First-principles data

CaTi2O5 (space group #59) | DFT-HSE06 | theoretical smallest direct gap: 4.812 eV
Sc3PS2 (space group #71) | DFT-HSE06 | min. optical phonon freq. at Γ (imag. as negative): 149.2 cm⁻¹
Pt7Ni2 (space group #162), +1.6% biaxial strain in the (11-20) plane | EV93 | net magnetic moment μ: 0.43 μ_B/atom
mercury telluride (HgTe) (space group #216) | PET-OMAD-S (machine-learned potential) | polycrystalline longitudinal elastic wave velocity v_l: 2.497 km/s | isotropic aggregate V_S: 1.052 km/s | θ_D from elastic constants: 108.6 K; vs experimental value: longitudinal speed of sound = 2.76 km/s (298 K), Debye temperature = 142 K (zinc blende, from elastic constants)
CdAl3N (space group #221), on the lattice of CdSc3N | HISS | near-Fermi-level density of states (DOS, window half-width ≈ 0.2 eV): 0.481 states/eV per atom
GeClI (space group #62) | r2SCAN+rVV10 | crystal density: 4.303 g/cm^3 | mean NN distance: 2.502 Å | a: 8.574 Å | lattice constant b: 4.091 Å | c: 10.34 Å | first-shell ⟨d⟩ at the Ge site: 2.330 Å
hexagonal iron germanide (space group #191) | DFT-PBEsol (remark: without LO-TO splitting) | highest Γ-point phonon frequency: 346 cm⁻¹; vs experimental value: FeGe (cubic B20, P213): highest zone-centre phonon = 290 cm⁻¹ (single crystal, far-infrared reflectivity)
FeSi-type rhenium monosilicide | DFT-HSE06 | min. optical phonon freq. at Γ (imag. as negative): 132.2 cm⁻¹